DFT results

With MACE-MPA-0 (machine-learned potential), we obtain for BaCaZr₂O₆ (No. 225) a longitudinal wave velocity of the polycrystalline aggregate of 7.270 km s⁻¹, a polycrystalline transverse sound velocity of 4.077 km s⁻¹ and a Debye temperature derived from elastic moduli of 548.8 K. Measurements on SnTe (Fm-3m) find a longitudinal speed of sound of 3.23 km/s (298 K), a transverse speed of sound of 1750 m/s (ultrasonic pulse echo) and a Debye temperature of 132 K (cubic). Calculations on NaCl-type tin telluride with DFT (LDA) yield a longitudinal wave velocity of the polycrystalline aggregate of 3.722 km s⁻¹, a polycrystalline transverse sound velocity of 2.214 km s⁻¹ and a Debye temperature derived from elastic moduli of 233.5 K. In the lab, SrTiO3 (Pm-3m) shows a Debye temperature of 515 K (from heat capacity below 9 K, on a single crystal). In the lab, SrTiO3 (perovskite, Pm-3m) shows a transverse speed of sound of 4.77 km/s (isotropic aggregate). In the lab, SrTiO3 (perovskite, cubic, Pm-3m) shows a longitudinal speed of sound of 8.029 km/s (298 K, Hill average of single-crystal constants, ultrasonic pulse). With rigid-ion Morse (force field), we obtain for SrTiO3 (R3m) (remark: doubtful: the cell is unstable against strain in DFT) a longitudinal wave velocity of the polycrystalline aggregate of 7.680 km s⁻¹, a polycrystalline transverse sound velocity of 4.373 km s⁻¹ and a Debye temperature derived from elastic moduli of 630.8 K. Experiment gives LaS (Fm-3m) a Debye temperature of 276 K (NaCl type, calorimetric, from specific heat at helium temperatures). Calculations on B1 lanthanum monosulfide with PET-OMat-S (machine-learned potential) yield a longitudinal wave velocity of the polycrystalline aggregate of 4.611 km s⁻¹, a polycrystalline transverse sound velocity of 2.349 km s⁻¹ and a Debye temperature derived from elastic moduli of 266.6 K. Calculations on ScNiBi (No. 216) (in the unit cell of ScNiSb) with MACE-MPA-0 (machine-learned potential) yield a longitudinal wave velocity of the polycrystalline aggregate of 4.914 km s⁻¹, a polycrystalline transverse sound velocity of 2.609 km s⁻¹ and a Debye temperature derived from elastic moduli of 325.2 K. Calculations on Sr₃AsBi (No. 221) with r²SCAN+SOC yield a longitudinal wave velocity of the polycrystalline aggregate of 3.579 km s⁻¹, a polycrystalline transverse sound velocity of 2.147 km s⁻¹ and a Debye temperature derived from elastic moduli of 206.3 K. Calculations on B2 MgAu with PET-OMat-S (machine-learned potential) yield a longitudinal wave velocity of the polycrystalline aggregate of 3.490 km s⁻¹, a polycrystalline transverse sound velocity of 1.786 km s⁻¹ and a Debye temperature derived from elastic moduli of 227.2 K. Calculations on inverse perovskite Sr₃PbO with DFT-PBE (remark: doubtful) yield a longitudinal wave velocity of the polycrystalline aggregate of 3.843 km s⁻¹, a polycrystalline transverse sound velocity of 2.405 km s⁻¹ and a Debye temperature derived from elastic moduli of 256.9 K. Measurements on unstrained BaTiO3 (P4mm) find a longitudinal speed of sound of 5.5 km/s and a transverse speed of sound of 3.16 km/s (ceramic, poled, 90° cut to poling axis). Calculations on BaTiO₃ (barium titanate) (No. 221) (in the unit cell of BaSnO₃) with MACE-MPA-0 (machine-learned potential) yield a longitudinal wave velocity of the polycrystalline aggregate of 5.957 km s⁻¹, a polycrystalline transverse sound velocity of 3.563 km s⁻¹ and a Debye temperature derived from elastic moduli of 479.8 K. As measured, Ru (P63/mmc) has a longitudinal speed of sound of 6.534 km/s (298 K). As measured, Ru (hcp, P63/mmc) has a transverse speed of sound of 3740 m/s. As measured, Ru (hexagonal, P63/mmc) has a Debye temperature of 600 K (approximate). With PET-MAD-S 1.6 (machine-learned potential), we obtain for face-centered cubic ruthenium a longitudinal wave velocity of the polycrystalline aggregate of 6.095 km s⁻¹, a polycrystalline transverse sound velocity of 3.518 km s⁻¹ and a Debye temperature derived from elastic moduli of 487.3 K. Calculations on K₂BiNbO₆ (No. 225) with MACE-MPA-0 (machine-learned potential) yield a longitudinal wave velocity of the polycrystalline aggregate of 6.545 km s⁻¹, a polycrystalline transverse sound velocity of 3.929 km s⁻¹ and a Debye temperature derived from elastic moduli of 531.9 K. With DFT-r2SCAN, we obtain for ordered GaSb₀.₂₅As₀.₇₅ (No. 215) (in the unit cell of In₄SbAs₃) a longitudinal wave velocity of the polycrystalline aggregate of 3.607 km s⁻¹, a polycrystalline transverse sound velocity of 2.542 km s⁻¹ and a Debye temperature derived from elastic moduli of 263.7 K. With PET-OMAD-S (machine-learned potential), we obtain for MgCdIn₄Te₈ (No. 216) a longitudinal wave velocity of the polycrystalline aggregate of 3.135 km s⁻¹, a polycrystalline transverse sound velocity of 1.410 km s⁻¹ and a Debye temperature derived from elastic moduli of 148.4 K. With r²SCAN+rVV10, we obtain for Y₆AlGaC₂ (No. 225) a longitudinal wave velocity of the polycrystalline aggregate of 6.175 km s⁻¹, a polycrystalline transverse sound velocity of 3.885 km s⁻¹ and a Debye temperature derived from elastic moduli of 447.9 K. In the lab, unstrained HgSe (F-43m) shows a Debye temperature of 151 K (from elastic constants, 10 MHz pulse-echo elastic constants). With DFT-PBEsol, we obtain for zinc-blende mercury selenide (No. 216) (in the unit cell of CdSe) a longitudinal wave velocity of the polycrystalline aggregate of 3.039 km s⁻¹, a polycrystalline transverse sound velocity of 1.268 km s⁻¹ and a Debye temperature derived from elastic moduli of 140.3 K. With SevenNet-l3i5 (machine-learned potential), we obtain for ordered Ga₀.₂₅Sc₀.₇₅N (No. 215) a longitudinal wave velocity of the polycrystalline aggregate of 7.408 km s⁻¹, a polycrystalline transverse sound velocity of 3.526 km s⁻¹ and a Debye temperature derived from elastic moduli of 490.4 K. Measurements on unstrained SrHfO3 (orthorhombic perovskite, Pnma) find a longitudinal speed of sound of 6118 m/s, or 6.118 km/s (ceramic, 298 K, 91% dense, ultrasonic pulse-echo), a transverse speed of sound of 3531 m/s (ceramic, 298 K, 91% dense, ultrasonic pulse-echo) and a Debye temperature of 490 K (ceramic, from elastic constants, 91% dense, ultrasonic pulse-echo). With PET-OMat-S (machine-learned potential), we obtain for SrHfO₃ (strontium hafnate) (No. 221) (in the unit cell of SrRuO₃) a longitudinal wave velocity of the polycrystalline aggregate of 7.267 km s⁻¹, a polycrystalline transverse sound velocity of 3.882 km s⁻¹ and a Debye temperature derived from elastic moduli of 556.1 K. Measurements on CdS (P63mc) find a longitudinal speed of sound of 4.5 km/s (300 K) and a Debye temperature of 219 K. Measurements on CdS (hexagonal, class 6mm, P63mc) find a transverse speed of sound of 1800 m/s (piezoelectrically stiffened shear mode v4D). Calculations on zinc-blende CdS (F-43m) with PET-OMat-S (machine-learned potential) yield a longitudinal wave velocity of the polycrystalline aggregate of 4.125 km s⁻¹, a polycrystalline transverse sound velocity of 2.002 km s⁻¹ and a Debye temperature derived from elastic moduli of 225.7 K. In the lab, Cu (Fm-3m) shows a longitudinal speed of sound of 4759 m/s (293 K), a transverse speed of sound of 2.27 km/s (approximate) and a Debye temperature of 342 K (from elastic constants). With WC, we obtain for Cu (Fm-3m) (remark: doubtful) a longitudinal wave velocity of the polycrystalline aggregate of 5.242 km s⁻¹, a polycrystalline transverse sound velocity of 2.537 km s⁻¹ and a Debye temperature derived from elastic moduli of 378.2 K. In experiments on LaN (Fm-3m), the Debye temperature is 300 K (B1, calorimetric, computed per mole of metal atoms only, low-temperature specific heat). With PW91, we obtain for B1 lanthanum nitride a longitudinal wave velocity of the polycrystalline aggregate of 5.692 km s⁻¹, a polycrystalline transverse sound velocity of 3.259 km s⁻¹ and a Debye temperature derived from elastic moduli of 404.8 K. With MACE-MPA-0 (machine-learned potential), we obtain for NbWCo₄ (No. 216) a longitudinal wave velocity of the polycrystalline aggregate of 5.548 km s⁻¹, a polycrystalline transverse sound velocity of 2.733 km s⁻¹ and a Debye temperature derived from elastic moduli of 395.1 K. Calculations on fluorite-type vanadium dihydride with PET-OMat-S (machine-learned potential) yield a longitudinal wave velocity of the polycrystalline aggregate of 7.611 km s⁻¹, a polycrystalline transverse sound velocity of 4.004 km s⁻¹ and a Debye temperature derived from elastic moduli of 724.4 K. With MACE-MPA-0 (machine-learned potential), we obtain for rock-salt chromium nitride (No. 225) (remark: not the ground state) a longitudinal wave velocity of the polycrystalline aggregate of 5.554 km s⁻¹, a polycrystalline transverse sound velocity of 2.434 km s⁻¹ and a Debye temperature derived from elastic moduli of 398.5 K. With MACE-MPA-0 (machine-learned potential), we obtain for VNiSi (F-43m) a longitudinal wave velocity of the polycrystalline aggregate of 6.693 km s⁻¹, a polycrystalline transverse sound velocity of 3.314 km s⁻¹ and a Debye temperature derived from elastic moduli of 462.6 K.